r2SCAN meta-GGA predicts that MgAlBO4 [Pnma] has a volume of 8.7 Å³/atom. In the lab, MgAlBO4 (Pnma) shows a volume of 8.66 Å³/atom (diffraction). DFT-LDA predicts that tantalum germanide (TaGe) [P2_13] has a net moment of 0.00 μB/atom. r2SCAN meta-GGA predicts that the (331) surface of half-Heusler MgNiBi [F-43m] (no spin) has a surface energy of 0.95 J/m2. r²SCAN+rVV10 gives Fe9Co7 intermetallic [Pm-3m] a net moment of 2.40 μB/atom. r²SCAN+rVV10 predicts that Rb3Na [P63/mmc] has a bulk modulus of 3 GPa. DD-r²SCANH predicts that melilite-type Nd2Be2SiO7 (remark: 4f levels left out) has an excess of the least direct gap over the band gap by DD-r2SCANH of 0.00 eV. r²SCAN, against HSE06's band edges gives Ti-site vanadium in scandium titanium oxide (Sc2Ti2O7) [C2/m] a defect's donor level, below the conduction-band bottom of 2.09 eV, a defect's acceptor level, above the valence-band top of 4.03 eV and a defect's deepest level, from the nearer band edge of 2.09 eV. r2SCAN meta-GGA predicts that a (100)-oriented surface of Ti4WIr3 intermetallic [I4/mmm] has a surface energy of 2.42 J/m2.